Simulation summary

Task: estimate the r2SCAN result for La4Y2Cu3P3O6 (Cmcm).
Answer: net moment 0.00 μB per atom

Task: estimate the r2SCAN result for Ti47CuGe48 (Pm).
Answer: calculated band gap 0.00 eV

Q: What does HSE06 give for Ag15CuBe8Ge8O32 (I-4)?
A: The net moment is 0.00 μB per atom.

Task: estimate the r2SCAN result for a (111)-oriented surface of RuBe5 (F-43m) (remark: on the second side of (111), next to Be and Ru).
Answer: energy of CH4's fragments side by side in r2SCAN -0.09 eV

Q: What does r2SCAN give for a (211)-oriented surface of Mo4NiGe3 (I4/mcm) (spin-unpolarized)?
A: The work function is 4.54 eV.

Q: What does r2SCAN+U give for delafossite CuFeO2 (R-3m)?
A: The volume is 11.4 Å³ per atom.
In the lab, it shows a volume of 11.41 Å³/atom (diffraction).

Q: What does r2SCAN give for V3W13SnAs (I4mm)?
A: The shear modulus is 111 GPa and the Young's modulus is 284 GPa.

Q: What does DD-RSH-CAM with spin-orbit coupling give for Ba3Lu2O5Cl2 (I4/mmm)?
A: The calculated band gap is 6.62 eV.

Q: What does HSE06 with spin-orbit coupling where it matters, at 300 K give for Mg4B6O13 (I-43m)?
A: The density-of-states mass of the electrons in HSE06 is 0.62 mₑ.

Task: estimate the r2SCAN+rVV10 result for CdTe (Pbca).
Answer: density 5.70 g/cm³, energy above competing phases 53 meV/atom and cohesive energy 2.38 eV/atom
Experiment gives CdTe (F-43m) a cohesive energy of 99 kcal/mol. Experiment gives CdTe (phase not stated) a density of 5.87 g/cm³ (4 K).

Q: What does r2SCAN give for LiScRh4Ga2 (R-3m)?
A: The energy of formation is -0.81 eV per atom.

Task: estimate the r2SCAN result for a (11-20)-oriented surface of LaCo2Al9 (P6/mmm) (spin-unpolarized).
Answer: surface energy 1.50 J/m²

Q: What does r2SCAN give for inverse perovskite lithium barium hydride?
A: The net moment is 0.00 μB per atom.

Task: estimate the r2SCAN+rVV10 result for the (0001) surface of InGeSe3 (P-31m).
Answer: ionization potential 6.19 eV

Q: What does derived from HSE06, and from the study of self-trapping (r2SCAN+rVV10, with the carrier's self-interaction removed) give for Mg7Zn8AlOF31 (Cmm2)?
A: The calculated band gap less the depth of the self-trapped hole's level is 1.56 eV.

Q: What does r2SCAN give for CaCu2O2 (I41/amd)?
A: The density is 5.07 g/cm³, the energy above competing phases is 71 meV/atom and the cohesive energy is 4.65 eV/atom.

Task: estimate the r2SCAN result for Cu12Ga5Al7S24 (P1).
Answer: volume 18.5 Å³ per atom

Q: What does r2SCAN give for Y6Pt7Cu (R-3)?
A: The volume is 20.4 Å³ per atom.

Q: What does r2SCAN+rVV10 give for In2SbAs (P212121)?
A: The volume is 33.0 Å³ per atom.

Q: What does r2SCAN give for MnFe6Hg (P4/nmm)?
A: The energy of formation is 0.05 eV per atom.

Q: What does r2SCAN, with faces that a learned potential relaxed and DFT didn't give for NH4MgF3 (I4/mcm) (face: (0 0 1))?
A: The formation energy of a 5 nm particle, from slabs that a learned potential relaxed and DFT didn't is -1.870 eV per atom.

Q: What does r2SCAN give for a (01-13)-oriented surface of Tl2S3 (thallium(III) sulfide) (P3m1)?
A: The surface energy is 0.14 J/m².

Q: What does r2SCAN give for a (151)-oriented surface of Co3BeSi2 (Cmmm)?
A: The work function is 4.89 eV.

Task: estimate the r2SCAN result for the (111) surface of Cs2W2O7 (P-1).
Answer: surface energy 0.16 J/m²

Task: estimate the r2SCAN+rVV10 result for Ga4Al5Sb9 (I-4m2).
Answer: net moment 0.00 μB per atom

Q: What does r2SCAN+rVV10 give for Sc2Si2Te3Se2S (P1)?
A: The bulk modulus is 27 GPa.

Q: What does r2SCAN give for Ba2Zn(BO3)2 (C2/m)?
A: The bulk modulus is 68 GPa.

Task: estimate the r2SCAN result for BaSc35As25S10 (Pmmm).
Answer: calculated band gap 0.00 eV

Task: estimate the r2SCAN result for LaCeN3 (Cmcm).
Answer: density 7.01 g/cm³, energy above competing phases -20 meV/atom, cohesive energy 5.84 eV/atom and states at Fermi level 0.18 per eV per atom

Q: What does r2SCAN give for BiO2 (bismuth dioxide) (P2/c)?
A: The net moment is 0.00 μB per atom.

Task: estimate the r2SCAN result for a neutral Cd vacancy in Cs4Cd6S9 (P1) (Cd-rich limit).
Answer: defect formation energy 1.94 eV

Task: estimate the HSE06 result for Mg30Zn8ZrO40 (P3).
Answer: calculated band gap 3.86 eV